Simulation summary

Calculations on WMoS2Se2 (P3m1, No. 156) with GFN1-xTB (tight binding) yield a calculated widest DOS gap near the Fermi level EF of 1.077 eV and a calculated ε(lowest unoccupied) − ε(highest occupied) of 1.077 eV. Experiment gives WMoS2Se2 (alloy, P63/mmc) an optical gap of 1.74 eV (nanostructure, UV-Vis absorbance).
Calculations on the neutral oxygen interstitial in Se (selenium) (P3121, No. 152) (27-atom supercell) with HSE06@PBE yield a calculated widest DOS gap near the Fermi level EF of 1.094 eV and a calculated ε(lowest unoccupied) − ε(highest occupied) of 1.094 eV. Experiment gives undoped Se (P3121) a band gap of 1.79 eV.
With PBE0, we obtain for a neutral silicon vacancy in LiNbO3-type magnesium metasilicate (40-atom supercell) a calculated widest DOS gap near the Fermi level EF of 5.696 eV, a total magnetic moment per cell of 4 μB and a largest single-site spin moment (m_max) of 0.546 μB. Measurements on undoped MgSiO3 (enstatite, Pbca) find a band gap of 8.8 eV (300 K, normal-incidence specular reflectance).
Calculations on WMoSe4 (Pmmn, No. 59) with GFN1-xTB (tight binding) (remark: doubtful: it relaxed to a cell whose proportions differ from the given one's by over 8%) yield a calculated widest DOS gap near the Fermi level EF of 1.265 eV and a calculated ε(lowest unoccupied) − ε(highest occupied) of 1.265 eV. Experimentally, Mo0.5W0.5Se2 (monolayer, P63/mmc) has an optical gap of 1.57 eV (monolayer, 300 K, photoluminescence).
Calculations on a neutral La-on-Al antisite in rhombohedral LaAlO3 (R-3c) (40-atom cell) with DFT-PBEsol yield a calculated widest DOS gap near the Fermi level EF of 4.286 eV and a calculated ε(lowest unoccupied) − ε(highest occupied) of 4.286 eV. Experiment gives undoped LaAlO3 (perovskite, R-3c) a band gap of 5.6 eV.
With DFT (r2SCAN), we obtain for N substituting for O (4-fold site) in InCu7O4 (C2/m) (1 in 12) a calculated widest DOS gap near the Fermi level EF of 0.289 eV and a calculated ε(lowest unoccupied) − ε(highest occupied) of 0.000 eV.
With HSE06+D3(BJ), we obtain for Zn3TeO6 (zinc orthotellurate) (R3, No. 146) a calculated widest DOS gap near the Fermi level EF of 3.243 eV and a calculated ε(lowest unoccupied) − ε(highest occupied) of 3.243 eV.
With r2SCAN+D3(BJ), we obtain for a substitutional bismuth impurity at the magnesium site in MgZnSi2O6 (R3, No. 146) (substituted fraction x = 1/4) a calculated widest DOS gap near the Fermi level EF of 3.991 eV and a calculated ε(lowest unoccupied) − ε(highest occupied) of 0.000 eV.